Computed values

compound & space group & system & measured & theory & remark & result \\
\hline
CuGa2O4 & P21/m & - & - & r2SCAN+U+rVV10 & - & magnetic moment per atom 0.00 μ_B/atom \\
triclinic HgMn4In2Te4O24 & P-1 & - & - & r2SCAN+U & - & highest magnetic moment on any atom 2.54 Bohr magnetons; magnetization 0.00 T; FM stabilisation energy against the most favourable competing order -1 meV per magnetic atom \\
tetragonal Hf2TiSi2 (hafnium titanium silicide) & P4/mbm & - & - & r2SCAN meta-GGA & - & highest magnetic moment on any atom 0.66 Bohr magnetons; magnetization 0.00 T; abs(P(E_F)) 0.00 %; FM stabilisation energy against the most favourable competing order -29 meV per magnetic atom \\
trigonal Li3Ag2AuGa6O12 & P-31m & - & - & r2SCAN meta-GGA & - & bulk elastic modulus 149 GPa \\
Al3V3O8 & R-3m & - & - & r2SCAN meta-GGA & - & theoretical minimum direct energy gap 0.14 eV \\
tetragonal Ba2InAs2F & I-42d & - & - & HSE06 hybrid DFT & - & theoretical minimum direct energy gap 1.66 eV; theoretical E_g^SOC 1.43 eV \\
NaCa3Dy2Ru6Si6 & P4mm & - & - & r2SCAN meta-GGA & - & volumetric mass density 5.71 g/cc; energy relative to competing phases 17 meV per atom; DOS at the Fermi level 0.41 per eV per atom \\
orthorhombic Hf2ZrC2N & Immm & - & - & r2SCAN meta-GGA & - & r2SCAN E_ad(CO) -1.01 eV \\
cubic Co-Cu-Zn-Ga compound CoCuZnGa & F-43m & (1 1 0)-oriented surface & - & r2SCAN meta-GGA & - & E_vac − E_F 4.81 eV \\
cubic Fe7Ni8Ge8 (iron nickel germanide) & F-43m & compare: mixture & - & RPBE against the same mixture relaxed again & - & ΔE_RPBE vs. competing-phase mixture 172 meV per atom \\
orthorhombic Mo-Re-Pt compound Mo2RePt3 & Pmma & - & - & DFT (PBEsol) & - & theoretical E_g 0.00 eV \\
InS & P63/mmc & - & InS (Pnnm): volume = 23.29 Å³/atom (diffraction) & r2SCAN+rVV10 & - & mean atomic volume 26.4 Å3/atom \\
orthorhombic RbKHg2F6 (rubidium potassium mercury fluoride) & Pmc21 & - & - & r2SCAN+rVV10 & - & volumetric mass density 6.11 g/cc; energy relative to competing phases 8 meV per atom; crystal binding energy relative to isolated atoms 3.06 eV/atom \\
tetragonal Na-Sc-Ir-Ag compound NaSc5Ir4Ag2 & I4/mmm & - & - & r2SCAN meta-GGA & - & magnetic moment per atom 0.00 μ_B/atom \\
CsAgThTe3 & Cmcm & - & - & r2SCAN meta-GGA & - & volumetric mass density 6.19 g/cc; energy relative to competing phases -59 meV per atom; crystal binding energy relative to isolated atoms 3.95 eV/atom \\
monoclinic Sr2GeSiAs4 & C2/c & - & - & HSE06 hybrid DFT & - & theoretical E_g 1.14 eV \\
monoclinic W-Re-Rh compound W2ReRh3 & P21/m & - & - & r2SCAN meta-GGA & - & average energy of a set of vacancies 3.04 eV \\
orthorhombic La-Pt-Ga compound LaPtGa2 & Cmcm & (1 7 0)-oriented surface & - & r2SCAN meta-GGA & - & E_vac − E_F 3.03 eV \\
trigonal Y12O12(CN2)4TeSe & P-3m1 & - & - & r2SCAN meta-GGA & - & formation energy from the elements -2.63 eV/atom \\
hexagonal Er-Pd-Pt compound Er6Pd2Pt & P-62m & - & - & BEEF-vdW & 4f moments left out & magnetic moment per atom 0.00 μ_B/atom \\
trigonal Ag-Au compound AgAu2 & P-3m1 & (01-12)-oriented surface, slab: large & - & RPBE & - & oxygen adsorption energy calculated with the RPBE functional 2.17 eV; energy of adsorption of OH (GGA-RPBE) 1.04 eV; relative adsorption energy E_ad(O) − E_ad(OH) at the RPBE level 1.13 eV \\
rhombohedral InTa4S8 (indium tantalum sulfide) & R3m & - & - & r2SCAN meta-GGA & - & formation energy from the elements -1.13 eV/atom \\
monoclinic Ba2Ru3O10 (barium ruthenium oxide) & C2/m & neutral point defect V_O & - & r2SCAN meta-GGA & - & M_tot(with vacancy) − M_tot(pristine) 0.25 Bohr magnetons \\
LaAlO3 & I4/mcm & O vacancy & - & r2SCAN, against HSE06's band edges & - & E_C − E_D of the O vacancy 1.03 eV; distance of the deepest charge transition level from the closer band edge 1.44 eV \\
tetragonal Y-Sc-Mg-Sn compound YScMg7Sn & P4/mmm & - & - & r2SCAN meta-GGA & the magnetic order is undecided & magnetic moment per atom 0.00 μ_B/atom \\
tetragonal Mg2RuF6 (magnesium ruthenium fluoride) & P42/mnm & neutral point defect V_Ru, Ru-rich & - & r2SCAN meta-GGA & - & E_form -1.87 eV \\
trigonal Co18Au20Ge3 (cobalt gold germanide) & P-3 & - & - & r2SCAN meta-GGA & the magnetic order is undecided & magnetic moment per atom 0.79 μ_B/atom \\
cubic U3Ir3Sb4 (uranium iridium antimonide) & I-43d & - & - & r2SCAN meta-GGA & - & volumetric mass density 13.00 g/cc; energy relative to competing phases -34 meV per atom; crystal binding energy relative to isolated atoms 5.47 eV/atom; DOS at the Fermi level 0.85 per eV per atom \\
rhombohedral BN (boron nitride) & R3m & - & BN (hexagonal, P63/mmc): band gap = 5.8 eV (direct) & r2SCAN+rVV10 & - & theoretical E_g 6.09 eV \\
TiSnMoO7 & P21/c & - & - & r2SCAN+rVV10 & - & G-modulus 48 GPa; Young's modulus 123 GPa \\
CsAgHfTeSe2 & Cmcm & - & - & r2SCAN+rVV10 & - & magnetic moment per atom 0.00 μ_B/atom \\
hexagonal La-Ni-Ru compound LaNi2Ru3 & P6/mmm & - & - & r2SCAN meta-GGA & - & rms group velocity of electrons at the Fermi energy 3.70 10⁵ m/s; plasma frequency for light polarized along a 5.21 eV; plasma frequency along the b axis 5.21 eV; ω_p (E ∥ c) 4.19 eV \\